First-principles data

## (11-20) SnScO2 surface (space group R-3m, rhombohedral), film 9.6 angstroms in thickness
MS1 results
electron work function: 3.37 eV

## In6Mg6Sr (space group C2/m, monoclinic)
DFT-HSE06 results
electronic DOS in a window of about ±0.4 eV centered on the Fermi energy: 0.334 states/eV per atom

## (10-10) Cu4Sc3Si2 surface (space group P-62m, hexagonal), film 5.5 angstroms in thickness
DFT-HSE06 results
calculated E_gap: 0.00 eV

## (110) AgZr2Sc2 surface (space group I4/mmm, tetragonal), film 4.5 angstroms in thickness
DFT-r2SCAN results
mean nearest-neighbor separation: 2.876 angstrom
film thickness (nucleus to nucleus): 2.183 angstrom
shortest interatomic distance: 2.820 angstrom

## (010) Al3Ni7 surface (space group C2/m, monoclinic), film 3.6 angstroms in thickness
r2SCAN+rVV10 results
surface energy σ: 2.56 J/m²

## HfNb7Al2C6 (space group P3m1), B substituting for C (site 6 of 6), 16.7% B
LDA+SOC results
electronic DOS in a window of about ±0.4 eV centered on the Fermi energy: 0.265 states/eV per atom

## Ir3WO8 (space group Immm)
DFT-PBEsol results
volume per atom: 10.8 Å3/atom

## Co2RhMo (space group P3m1, trigonal)
DFT-PBEsol results
single-crystal elastic constant C12: 208.5 GPa
single-crystal elastic constant C13: 131.6 GPa
single-crystal elastic constant C33: 410.3 GPa
single-crystal elastic constant C44: 106.9 GPa
maximum site-projected spin moment: 1.684 Bohr magnetons
Poisson's ratio from the Hill-averaged bulk and shear moduli: 0.312

## NbCrSr2O6 (space group C2/m, monoclinic), point defect F_{O} (5-fold site), on 1 of 18 sublattice sites
DFT-HSE06 results
remark: not the ground state
calculated widest DOS gap near the Fermi level EF: 2.832 eV
calculated HOMO-LUMO energy gap ΔEHL: 0.000 eV
net magnetic moment of the simulation cell (spin only): 8 Bohr magnetons
maximum site-projected spin moment: 2.492 Bohr magnetons
experimental value: undoped NbCrSr2O6 (Fm-3m): band gap = 2.36 eV (diffuse reflectance)

## (010) Na2KP surface (space group Pmmn, orthorhombic), film 12.8 angstroms in thickness
HSE12 results
calculated lowest direct bandgap: 1.116 eV

## VN (space group I41md), Mn substituting for V, 1 in 18
DFT-PBEsol results
remark: doubtful: the moment doesn't fit the electron count, so bands are partly filled on this k-mesh
net magnetic moment of the simulation cell (spin only): 1.766 Bohr magnetons
maximum site-projected spin moment: 1.088 Bohr magnetons

## CuAg2FeO4 (space group P2/m, monoclinic), point defect Ag_{Cu} (q = 0), 32-atom host supercell
DFT-r2SCAN results
remark: doubtful
mean outward displacement of first-shell atoms from the defect site: 0.138 angstrom
largest host-atom relaxation distance: 0.138 angstrom